DFT results

PBEsol gives cubic BaF$_2$ [No. 225] (+2.4% [001] uniaxial strain) a softest optical mode frequency at q = 0 (negative if unstable) of 178.3 cm⁻¹, an average lattice thermal conductivity at 300 K of 5.763 W m⁻¹ K⁻¹, a phonon thermal conductivity perpendicular to the c-axis at 300 K of 5.733 W m⁻¹ K⁻¹, a κ$_L$ along the c axis at 300 K of 5.822 W m⁻¹ K⁻¹ and an orientation-averaged phonon thermal conductivity at 300 K for isotopically pure material of 5.775 W m⁻¹ K⁻¹. Experimentally, unstrained BaF2 (Fm-3m) has a thermal conductivity of 11.7 W/(m K) and a thermal conductivity of 11 W/(m K) (single crystal, 300 K).
LDA gives scheelite-type ZrGeO$_4$ an atomic volume of 10.1 Å³ per atom. Measurements on ZrGeO4 (I41/a) find a volume of 10.41 Å³/atom (diffraction).
PBEsol predicts that scheelite-type BaWO4 [I41/a] (remark: without LO-TO splitting) has a maximum zone-center phonon frequency (no LO-TO splitting) of 916 cm⁻¹. As measured, BaWO4 (I41/a) has a highest zone-centre phonon of 925 cm⁻¹ (spontaneous Raman).
LDA gives La$_4$PTe$_3$ [No. 221] a density of states N(E) averaged over approximately E$_F$ ± 0.4 eV of 0.528 states/eV per atom, a G$_{VRH}$ of 33.21 GPa, a Hill Young's modulus E$_H$ of 86.19 GPa, a highest Γ-point phonon frequency of the simulation cell of 182.7 cm⁻¹, a VRH Poisson's ratio of 0.298 and a longitudinal sound velocity v$_l$ (polycrystalline) of 4.184 km/s.
PET-OMat-S (machine-learned potential) predicts that Sr2ZnN2 [I4/mmm] (at 10 GPa) has an atomic volume of 17.3 Å³ per atom. Experiment gives Sr2ZnN2 (I4/mmm) at ambient pressure a volume of 19.24 Å³/atom (diffraction).
LDA predicts that 3R-CuScO$_2$ (remark: doubtful) has a hole conductivity effective mass (directional harmonic mean) of 0.854 m₀.
PBEsol gives rock-salt ZrC (at 12 GPa) a density of states N(E) averaged over approximately E$_F$ ± 0.2 eV of 0.149 states/eV per atom, a G$_{VRH}$ of 188.8 GPa, a Hill Young's modulus E$_H$ of 463.4 GPa, an elastic stiffness c11 of 601.3 GPa, an elastic stiffness c12 of 124.5 GPa and an elastic stiffness c44 of 161.4 GPa. As measured, ZrC (Fm-3m) at ambient pressure has a Young's modulus of 395 GPa (298 K), a C11 of 472 GPa (single crystal, 298 K, carbon-deficient, ZrC0.89 to ZrC0.94) and a C12 of 98.7 GPa (single crystal, 298 K, carbon-deficient, ZrC0.89 to ZrC0.94). As measured, ZrC (cubic, Fm-3m) at ambient pressure has a shear modulus of 170 GPa (polycrystal, 293 K). As measured, ZrC (rock salt (B1), Fm-3m) at ambient pressure has a C44 of 160 GPa.
PBEsol predicts that CaCd$_2$As$_2$ [No. 164] has a theoretical band gap of 0.27 eV.